InGaAsSb (I2_12_12_1) by TASK → computed widest DOS gap near the Fermi level E_F 0.445 eV, computed energy separation between the highest filled and lowest empty states 0.445 eV
InGa7P2As6 (Cmm2), neutral gallium self-interstitial, 32-atom cell by HSE06 → computed widest DOS gap near the Fermi level E_F 0.643 eV, computed energy separation between the highest filled and lowest empty states 0.000 eV
YTlSeTe (R3m), neutral missing thallium atom, 28-atom cell by HSE06 → computed widest DOS gap near the Fermi level E_F 1.675 eV, computed energy separation between the highest filled and lowest empty states 0.000 eV
rocksalt BaO, substitutional cerium impurity at the barium site, 25% Ce by PBEsol (remark: doubtful: the moment doesn't fit the electron count, so bands are partly filled on this k-mesh) → computed widest DOS gap near the Fermi level E_F 1.756 eV, computed energy separation between the highest filled and lowest empty states 0.000 eV [experiment: undoped BaO (Fm-3m): band gap = 4.2 eV (single crystal)]
reidite (ZrSiO4) (I4_1/a), substitutional tin impurity at the silicon site, 1 in 4 by evGW0@r2SCAN → computed widest DOS gap near the Fermi level E_F 6.281 eV, computed energy separation between the highest filled and lowest empty states 6.281 eV [experiment: undoped ZrSiO4 (amorphous): band gap = 6.0 eV]
ScInGaN3 (Cc), neutral missing indium atom, 36-atom cell by HISS (remark: doubtful) → computed widest DOS gap near the Fermi level E_F 2.021 eV
YAuO2 (P63/mmc), neutral O interstitial, 32-atom cell by BLYP → computed widest DOS gap near the Fermi level E_F 1.021 eV
ZrBrCl, 2D sheet by HSE06 → computed widest DOS gap near the Fermi level E_F 1.089 eV, computed energy separation between the highest filled and lowest empty states 1.089 eV
PbCd3S3Se (Cm), neutral missing selenium atom (site 2 of 2), 32-atom cell by PBEsol → computed widest DOS gap near the Fermi level E_F 0.634 eV, computed energy separation between the highest filled and lowest empty states 0.634 eV
CuZn2GaTe4 (I-42m), Se substituting for Te, 1 in 20 by HSE06 → computed widest DOS gap near the Fermi level E_F 1.709 eV, computed energy separation between the highest filled and lowest empty states 1.709 eV
chalcopyrite CuGaS2 by HSE06 → computed widest DOS gap near the Fermi level E_F 2.184 eV, computed energy separation between the highest filled and lowest empty states 2.184 eV [experiment: band gap = 2.4 eV (chalcopyrite)]
La2O3 (R-3) by HSE06 → computed widest DOS gap near the Fermi level E_F 4.903 eV, computed energy separation between the highest filled and lowest empty states 4.903 eV [experiment: La2O3 (P-3m1): band gap = 6.0 eV (approximate)]